tetragonal PdNiCs₂C₄N₄Br₂ [I4/mmm] was studied in HSE06, where its net moment equals 0.14 μB/atom.

Within r2SCAN, Br substituting for Cl in Rb2TcCl6 [Fm-3m] (1 in 24) is found to have a lattice constant a of 9.935 Å, a mean distance from the doped site to its nearest neighbour of 2.483 Å and a change in volume per atom of 0.819 %.

Within r²SCAN+rVV10, an Al substitutional on Sn (next to 2 S and 4 Se) in monoclinic Sn₃ZrS₄Se₄ [Cm] (1 in 6) (remark: doubtful: it includes the strain energy of another functional's geometry) is found to have a substitution energy of -0.61 eV.

A Sb substitutional on Cr in tetragonal Al₃Cr [I4/mmm] (1 in 8) was studied in r2SCAN, where its substitution energy equals 3.00 eV.

Within r2SCAN, LiCaSi2 [Pnma] is found to have a lattice constant a of 7.953 Å, a lattice constant b of 3.799 Å and a lattice constant c of 10.65 Å. Experiment gives it a = 7.98, b = 3.8, c = 10.69 Å (diffraction, on the paper's own axes).

Within LDA, a neutral H interstitial defect in monoclinic Ge₇Si₄C [Cm] (36-atom cell) is found to have a density of states within about 0.4 eV of the Fermi level of 0.107 states/eV per atom.

cubic GaCo₂Ge(110) [Fm-3m] (4.0 Å film) was studied in HSE06, where its density of states within about 0.2 eV of the Fermi level equals 0.214 states/eV per atom and its spin polarisation near the Fermi level equals 49.60 %.

A Sn substitutional on Si (12-fold site) in trigonal Nb₂Cr₂C₃Si [P3m1] (25% Sn) was studied in r2SCAN, where its lattice constant a equals 3.095 Å, its lattice constant c equals 22.53 Å, its mean distance from the doped site to its 12 nearest neighbours equals 3.048 Å and its change in volume per atom equals 2.013 %.

An Au substitutional on Cu (5-fold site) in tetragonal Cu₃MnSr₂As₄ [P-4m2] (6.67% Au) was studied in r2SCAN (remark: not the ground state), where its spin polarisation near the Fermi level equals 17.50 %, its net spin moment of the cell equals 23.87 μB and its largest spin moment on one atom equals 4.250 μB.

An O substitutional on C in tetragonal CoYC [P4₂/mmc] (1 in 8) was studied in HSE06 (remark: doubtful), where its net spin moment of the cell equals 13.75 μB.

Heusler AlPd₂Hf(110) [Fm-3m] (6.7 Å film) was studied in r2SCAN, where its density of states within about 0.2 eV of the Fermi level equals 0.410 states/eV per atom.

orthorhombic La₂NTe [Cccm] was studied in HSE06, where its density of states within about 0.4 eV of the Fermi level equals 0.429 states/eV per atom.

Within TASK, CsAcSSe [R3m] (remark: doubtful) is found to have a hole mass (harmonic mean over directions) of 1.256 m_e.

Within PBEsol, a neutral Mo interstitial in hexagonal MoHfN₂ [P-6m2] (32-atom cell) is found to have a largest shift of a host atom of 1.180 Å.

orthorhombic AgPS(100) [Pnma] (11.8 Å film) was studied in HISS, where its electron affinity equals 4.13 eV.

TiNbCAs [P63mc] was studied in r2SCAN, where its lattice constant a equals 3.277 Å and its lattice constant c equals 11.86 Å.